Computed values

SevenNet-0 (machine-learned potential) predicts that FePtNi10 intermetallic [C2/m] (remark: without LO-TO splitting) has a highest zone-center phonon frequency of 295 cm⁻¹.
DFT (PBEsol) gives potassium sodium scandium selenide (K2NaSc3Se6) [Cm] a shear modulus (Hill average) of 25.02 GPa, a Young's modulus (Hill average) of 63.06 GPa, a highest zone-centre vibration of the computed cell of 283.4 cm⁻¹, an energy of mixing from KScSe2 and NaScSe2 in the R3m structure of 9.153 meV/atom, a Poisson's ratio (Hill average) of 0.260 and a longitudinal speed of sound in a polycrystal of 4.400 km/s.
PET-OMAD-S (machine-learned potential) predicts that Cu2HgSiS4 [I-42m] has a volume of 18.7 Å³ per atom.
DFT (PBEsol) predicts that hafnium molybdenum gallium carbide (HfMoGaC) [P-3m1] (remark: without LO-TO splitting) has a highest zone-center phonon frequency of 633 cm⁻¹.
DFT (PBEsol) gives ordered NiGa0.5Al0.5 [Fm-3m] a density of states within about 0.2 eV of the Fermi level of 0.419 states/eV per atom, a mean Fermi velocity of 7.224 10⁵ m/s, a shear modulus (Hill average) of 62.30 GPa, a Young's modulus (Hill average) of 167.2 GPa, an elastic constant C11 of 208.3 GPa and an elastic constant C12 of 160.7 GPa.
HSE06 hybrid DFT predicts that MgZnCdSe2Te [Cm] has a computed band gap of 1.54 eV.
HSE06 hybrid DFT gives Ti3Ir2AgGaAl2 [Amm2] a computed band gap of 0.00 eV.
DFT (PBEsol) gives GaB2NAs2 [P3m1] (P = 3 GPa) a lowest optical phonon at the zone centre (negative if imaginary) of 103.7 cm⁻¹.
HSE06 hybrid DFT gives hafnium niobium tantalum germanide (HfNbTa2Ge2) [Cmcm] (P = 10 GPa) a density of states within about 0.4 eV of the Fermi level of 0.303 states/eV per atom.
HSE06 hybrid DFT predicts that vanadium nickel silicide (VNi2Si2) [I4/mmm] has a volume of 12.2 Å³ per atom.
optPBE-vdW gives magnesium nickel phosphide (MgNi2P2) [I4/mmm] a computed band gap of 0.00 eV.
rVV10 gives titanium vanadium iodide (TiVI6) [P-31m] (remark: not the ground state) a bulk modulus of 15 GPa.
r2SCAN meta-GGA gives palladium platinum hydride (PdPtH6) [R-3] a volume of 8.5 Å³ per atom.
DFT (PBEsol) predicts that CoAu5 intermetallic [Cmmm] (remark: not the ground state) has a volume of 16.1 Å³ per atom.
r2SCAN+D3(BJ)-ATM gives CdGa4Sb4Te [R3m] a computed band gap of 0.40 eV. When CdGa4Sb4Te (alloy, F-43m) is measured, the band gap is 0.8 eV (300 K, handbook value).
r2SCAN meta-GGA gives BaMgCu2P2 [P-3m1] a density of states within about 0.2 eV of the Fermi level of 0.081 states/eV per atom.